{"compound": "CaCl2·2H2O", "space_group": "Pbcn, orthorhombic", "method": "r²SCAN+rVV10", "volume per atom [A^3/atom]": 14.1, "experiment": "volume = 14.76 Å³/atom (diffraction)"}
{"compound": "Cu4PtLa", "space_group": "F-43m, cubic", "method": "r²SCAN", "volume per atom [A^3/atom]": 15.3}
{"compound": "AlTaZr2B8", "space_group": "P6/mmm, hexagonal", "method": "r²SCAN", "volume per atom [A^3/atom]": 9.5}
{"compound": "IrMnNi2O8", "space_group": "Cmmm, orthorhombic", "method": "r²SCAN+U", "volume per atom [A^3/atom]": 10.0}